formula  symmetry  system  measured  theory  mean atomic volume [Å^3/atom]
KSbF6  R-3  -  -  LDA  14
Ta7Mo2Pb  P4/nmm  -  -  r²SCAN+rVV10  19
Al2AuIr4Zr  P4/mmm, tetragonal  -  -  r2SCAN  15
Ir6Pr2B4H  Amm2, orthorhombic  without spin polarization  -  r2SCAN  13
AlZnNa3O4  I222, orthorhombic  -  -  r2SCAN  14
NaBO2  R-3c, rhombohedral  -  volume 11.08 Å³/atom (diffraction)  r2SCAN  11
ZnO  F-43m, cubic  -  ZnO (P63mc): volume 11.90 Å³/atom (293 K, diffraction)  HSE06  12
Al2Sr  P4/nmm, tetragonal  -  -  r2SCAN  26
BiSCl  P21/m  -  BiSCl (Pnma): volume 25.33 Å³/atom (diffraction)  r²SCAN+rVV10  26
GaReSi  P4/nmm, tetragonal  -  -  r2SCAN  14
Ni3Th3Sb4  I-43d, cubic  -  -  r²SCAN+rVV10  22
PbF2  Fm-3m  -  volume 17.46 Å³/atom (diffraction)  r2SCAN  17
Ga3LiO5  C2/m, monoclinic  -  -  r2SCAN  10
PtCa2Ge  Amm2, orthorhombic  -  -  r2SCAN  25
Ag2SeO4  Fddd, orthorhombic  -  volume 14.60 Å³/atom (diffraction)  r²SCAN+D4  14
MoLiO2  C2/m, monoclinic  -  -  r²SCAN+U  10
CsCl-type InRh  -  -  volume 16.32 Å³/atom (diffraction)  r2SCAN  16
orthorhombic SnSrO3  Pnma, orthorhombic  -  volume 13.07 Å³/atom (diffraction)  r2SCAN  13
NpO3F  Immm, orthorhombic  -  -  r²SCAN+rVV10  14
Sc3Te4Cl  C2/m, monoclinic  -  -  r²SCAN+rVV10  31
Ho3SnC  Pm-3m  -  -  PBEsol  22
Li2Cs7Si2O8  P-1, triclinic  -  -  PBE  37
CeLa2O5  R-3m, rhombohedral  -  -  r2SCAN  15
Nb3Mg2Y2B12  R3m, rhombohedral  -  -  r2SCAN  11
Al6ThSmLa  P6mm, hexagonal  -  -  PBEsol  22
Pd2YSr  P4/mmm, tetragonal  -  -  r2SCAN  23
Th3Ir3PbSn2  Amm2  -  -  PBEsol  22
Pd5Hf3Na  P4/nmm, tetragonal  -  -  r²SCAN+rVV10  19
WSrS4  I-42m, tetragonal  -  -  r²SCAN+rVV10  28
In  I4/mmm  -  volume 26.14 Å³/atom (diffraction)  PBE  28
Pd4Nd8PbBa3O20  P1, triclinic  -  -  r2SCAN  15
TiTeS  P3m1, trigonal  -  -  rev-vdW-DF2  23